First-principles data

Compound, Symmetry, System, Method, Remark, Result, experimental value
HgGeF6, R-3, -, RPA@r2SCAN, doubtful: it includes the strain energy of another functional's geometry, energy of formation -2.17 eV/atom, -
Pb6Se4S, C2, -, HSE06 hybrid DFT, -, energy of formation -0.43 eV/atom, -
MgTi2C, R3m, -, optB86b-vdW, doubtful: it includes the strain energy of another functional's geometry, energy of formation -0.51 eV/atom, -
V5Ga, Cmmm, cell parameters taken from V5Si, PET-OMat-S (machine-learned potential), without LO-TO splitting, top optical phonon 347 cm-1, -
Ti5S2Se6Te2, P3m1, -, rVV10, -, volume 23.1 Å³/atom, -
Al2GaP3Ge3S3, P31m, -, rVV10, -, bulk modulus 36 GPa, -
α-Ge3N4, -, +2.4% biaxial strain parallel to (11-20), r2SCAN meta-GGA, without LO-TO splitting, top optical phonon 868 cm-1, "unstrained Ge3N4 (Fd-3m): highest zone-centre phonon 856 cm⁻¹ (powder, Raman spectroscopy)"
LaPtP, P63/mmc, -, SevenNet-0 (machine-learned potential), -, bulk modulus 114 GPa, -
Ba2AsTaO6, Fm-3m, -, MACE-MPA-0 (machine-learned potential), -, bulk modulus 140 GPa, -
InAlPAs, Pmm2, +2% biaxial strain parallel to (001), PET-OMAD-S (machine-learned potential), -, volume 24.4 Å³/atom, -
TiTa2Mn, P4/mmm, -, SevenNet-l3i5 (machine-learned potential), -, bulk modulus 182 GPa, -
ZrV2S4Se2, P-3m1, -0.75% biaxial strain parallel to (0001), HISS, -, largest spin moment on one atom 1.746 μB, -